First-principles data

Q: What does HSEsol give for monoclinic BiSb<sub>3</sub>Se<sub>3</sub>Te<sub>3</sub> (#8)?
A: The computed band-gap energy is 0.25 eV.

Q: What does PBE+D3(BJ) give for tetragonal SiS<sub>2</sub>(110) (12.0 Å thick film)?
A: The computed band-gap energy is 2.47 eV.

As measured, bulk GeO2 (rutile, P42/mnm) has a band gap of 4.68 eV.
Q: What does GGA-PBEsol give for the (101) surface plane of argutite (GeO<sub>2</sub>) (4.8 Å thick film)?
A: The computed band-gap energy is 3.39 eV.

Q: What does GGA-PBEsol give for orthorhombic AgMgN(010) (#62) (3.6 Å thick film)?
A: The computed band-gap energy is 0.00 eV.

Task: estimate the WC result for rhombohedral MoTa<sub>3</sub>O<sub>6</sub> (#146).
Answer: computed band-gap energy 0.00 eV

Q: What does r2SCAN+rVV10 give for an atomically thin sheet of rhombohedral BiSbSe<sub>3</sub> (#160) (number of layers: 1)?
A: The computed band-gap energy is 0.97 eV.

In experiments on bulk ZnGeN2 (Pna21), the band gap is 3.2 eV (powder, diffuse reflectance at room temperature).
Task: estimate the LDA result for monoclinic ZnGeN<sub>2</sub>(010) (#14) (6.4 Å thick film).
Answer: computed band-gap energy 1.61 eV

Experimentally, AlN (F-43m) has a band gap of 5.34 eV (zincblende).
Task: estimate the PBE0@PBE result for cubic AlN (#216).
Answer: computed band-gap energy 5.24 eV

Task: estimate the HSE06@PBE result for an atomically thin sheet of monoclinic BiSbTe<sub>3</sub> (#11) (number of layers: 1).
Answer: computed band-gap energy 1.27 eV

Measurements on SiSe2 (phase not stated) find a band gap of 2.4 eV.
Task: estimate the PBE+D3 result for SiSe2 (I-42d).
Answer: computed band-gap energy 2.37 eV

Q: What does HSE give for a (110) surface slab of BiNa<sub>3</sub> (about 13 Å thick, with gold in place of the outermost sodium)?
A: The computed band-gap energy is 0.00 eV.

Q: What does LDA give for monoclinic BiTl<sub>2</sub>SbSe<sub>4</sub>(010) (#12) (10.5 Å thick film)?
A: The computed band-gap energy is 0.00 eV.

Q: What does HSE06@PBE give for monoclinic Ga<sub>3</sub>SeS<sub>2</sub> (#12)?
A: The computed band-gap energy is 2.03 eV.

Task: estimate the GGA-PBE result for an atomically thin sheet of BiSbTa<sub>2</sub>Se<sub>8</sub>.
Answer: computed band-gap energy 0.00 eV

Task: estimate the HSE result for TiSiCO6 (P2).
Answer: computed band-gap energy 5.30 eV

In the lab, bulk OsSi (cubic FeSi type, P213) shows a band gap of 0.34 eV (300 K).
Task: estimate the vdW-DF2 result for FeSi-type OsSi(001) (#198) (7.2 Å thick film).
Answer: computed band-gap energy 0.00 eV